First-principles data

According to DFT (LDA), wurtzite gallium mononitride has a mean atomic volume of 11.2 Å^3/atom. As measured, it has a volume of 11.52 Å³/atom (diffraction).